EuCrGeO5 (Pbam): calculated and measured properties

Volume: calculated: r2SCAN+U 11.39 Å³/atom | expt.: 11.27 Å³/atom (diffraction)